{"compound": "Ga2Sb2Te5Se", "space_group": "Cm", "system": "on the lattice of Ga2Al2Te5Se", "method": "B3PW91", "calculated min. direct gap [eV]": 1.456}
{"compound": "VPd2Zn", "space_group": "P4/mmm", "method": "PET-OMAD-S (machine-learned potential)", "V/N [Å³/atom]": 13.7}
{"compound": "strontium orthosilicate", "space_group": "P2_1/m", "method": "HSE", "electron band mass [mₑ]": 0.45}
{"compound": "Hf2ZrInC", "space_group": "P4/mmm", "method": "GGA-PBEsol", "V/N [Å³/atom]": 18.1}
{"compound": "D022 Pd3In", "system": "(110) in-plane biaxial strain of -1%", "method": "HSE", "frequency of the lowest Γ-point optical mode (negative values denote imaginary frequencies) [1/cm]": 135.9}
{"compound": "ScTiAl4", "space_group": "F-43m", "system": "at the lattice parameters of ScHfAl4", "method": "GGA-PBEsol", "remark": "without LO-TO splitting", "highest Γ-point phonon frequency [1/cm]": 494}
{"compound": "Cu2O", "space_group": "Pn-3m", "system": "+3% biaxial strain in the (111) plane", "expt.": "unstrained Cu2O (Pn-3m): volume = 12.97 Å³/atom (diffraction)", "method": "GGA-PBEsol", "V/N [Å³/atom]": 12.7}
{"compound": "SnCu", "space_group": "Cmcm", "method": "HSE12+SOC", "calculated band gap Eg [eV]": 0.00}
{"compound": "ordered ScTe0.5S0.5", "space_group": "P6_3/mmc", "system": "(0001) in-plane biaxial strain of -1.2%", "method": "r²SCAN", "a [Å]": 3.806, "lattice constant c [Å]": 13.22, "density [g/cm3]": 4.999, "average nearest-neighbor distance ⟨dNN⟩ [Å]": 2.668, "shortest Sc nearest-neighbour distance [Å]": 2.575, "first-shell Sc bond distance (max.) [Å]": 2.575}
{"compound": "Ni2AuGa", "space_group": "P4/mmm", "system": "(001) in-plane biaxial strain of -1.2%", "method": "HSE12s", "remark": "without LO-TO splitting", "highest Γ-point phonon frequency [1/cm]": 242}
{"compound": "Ti3S3Se2Te", "space_group": "P3m1", "method": "r2SCAN+rVV10", "V/N [Å³/atom]": 21.5}
{"compound": "Si7C", "space_group": "P-4m2", "system": "external pressure of 15 GPa", "method": "rMS-RPBEl", "electronic DOS in a window of about ±0.2 eV centered on the Fermi energy [states/eV per atom]": 0.053}
{"compound": "HfZr2Co3Zn3In3", "space_group": "Imm2", "system": "+1% biaxial strain in the (001) plane", "method": "r2SCAN+SOC", "E_strain [meV atom⁻¹]": 1.086, "mean in-plane normal stress in the tension-positive convention [GPa]": 1.103}
{"compound": "cadmium tin nitride", "space_group": "R-3m", "method": "r2SCAN+SOC", "calculated min. direct gap [eV]": 0.499}
{"compound": "ordered TaAs0.25P0.75", "space_group": "Cm", "method": "r²SCAN", "highest phonon frequency at q = 0 for the cell used in the calculation [1/cm]": 405.4}
{"compound": "ordered InSbSe0.5S0.5Te2", "space_group": "P2/m", "method": "r2SCAN+D3(BJ)", "remark": "without LO-TO splitting", "highest Γ-point phonon frequency [1/cm]": 192}